Simulation summary

ScYAlN3 (#156) by DFT-PBEsol → compression modulus 203 GPa
KNbS3 (R3m) by DFT (r2SCAN) → formation energy from the elements -1.18 eV/atom
Bi2Al4O9 (#55), biaxially strained by -1% in the (001) plane by DFT-PBE → electron effective mass m* 0.57 m₀
WMoIrCoCu4 (#38), biaxially strained by -0.5% in the (001) plane by DFT-PBEsol → mean atomic volume 12.7 Å³ per atom
SnZnO2 (#99) by PBE+D3(BJ) → electron effective mass m* 0.44 m₀
GaB5N4P2 (#8) by DFT (LDA) (remark: doubtful: it includes the strain energy of another functional's geometry) → formation energy from the elements -0.48 eV/atom
CoCl2, freestanding sheet, uniaxial ΔL/L0 = +0.5% along the in-plane direction orthogonal to a shortest lattice vector by HSEsol → electron affinity 4.19 eV
Co2P (#225) by DFT-PBEsol (remark: without LO-TO splitting) → highest Γ-point phonon frequency 424 1/cm
Ga2CS (#156), biaxially strained by +3.6% in the (10-10) plane by DFT (LDA) → strain energy Es 23.29 meV/atom, direction-averaged in-plane stress σip (positive for tension) 6.139 GPa
Te (#221) by MS2 → D(E) averaged from about 0.2 eV below to about 0.2 eV above EF 0.558 states/eV per atom
Sc2InAl2N5 (C2/m) by PET-MAD-S 1.6+D3(BJ) (machine-learned potential) → formation energy from the elements -1.45 eV/atom
Co2Ni2SiGe (#156) by DFT-PBEsol → mean atomic volume 10.8 Å³ per atom
Co2Ni2Al3 (#166), biaxially strained by -1.2% in the (0001) plane by DFT-PBEsol → D(E) averaged from about 0.2 eV below to about 0.2 eV above EF 1.048 states/eV per atom, spin polarization P close to the Fermi level -45.50 %, maximum local spin moment 1.274 Bohr magnetons, strain energy Es 4.057 meV/atom, direction-averaged in-plane stress σip (positive for tension) -3.897 GPa
cubic CsGeBr3 (#221) by PBEsol+D3 → compression modulus 31 GPa
Ti4CN3 (#47), biaxially strained by +3% in the (001) plane by DFT-PBEsol → a 3.079 Å, unit-cell edge length b 4.344 Å, cell length c 5.884 Å, density 5.180 g/cm³, average nearest-neighbor distance 2.125 Å, minimum first-shell coordination distance d_min of Ti 2.119 Å
MoS2, freestanding sheet, εyy = +1.6%, other strain components zero, y in-plane and ⊥ shortest lattice vector by DFT (LDA) → lowest q = 0 optical phonon frequency ν_opt (minus sign if imaginary) 285.4 1/cm
Cr3Si-type Nb3Pt, +2% uniaxial strain parallel to [110] by PW91 → D(E) averaged from about 0.2 eV below to about 0.2 eV above EF 1.218 states/eV per atom
rock-salt CaO (Fm-3m), at 0.5 GPa by SevenNet-0 (machine-learned potential) (remark: without LO-TO splitting) → highest Γ-point phonon frequency 239 1/cm; vs experiment: CaO (Fm-3m) at ambient pressure: highest zone-centre phonon 311 cm⁻¹
B1 RbF, biaxially strained by -2% in the (110) plane by DFT-PBE → density 3.752 g/cm³, average nearest-neighbor distance 2.814 Å, minimum first-shell coordination distance d_min of Rb 2.814 Å, distance from rubidium to the furthest atom in its first coordination sphere 2.867 Å, strain component in the direction normal to (110) 1.661 %; vs experiment: unstrained RbF (rock-salt, Fm-3m): density 3.74 g/cm³
CdHg5S6 (#6) by DFT (r2SCAN) → theoretical VBM–CBM gap 0.00 eV
In5GaN6 (#157) by TASK → theoretical Eg (direct) 0.865 eV
Ti4Pt3CoSi8 (Pm) by DFT (r2SCAN) → D(E) averaged from about 0.4 eV below to about 0.4 eV above EF 0.525 states/eV per atom
ScAs (F-43m) by WC (remark: doubtful: it includes the strain energy of another functional's geometry) → ΔE relative to the B1 phase 592.7 meV/atom
Ga2Al2AsSb3 (R3m), -2.25% uniaxial strain along [0001], other dimensions held by DFT-PBEsol → harmonic mean of the directional hole effective masses 0.113 m₀, strain energy Es 4.941 meV/atom, applied uniaxial stress (σ > 0 for tension) -2.614 GPa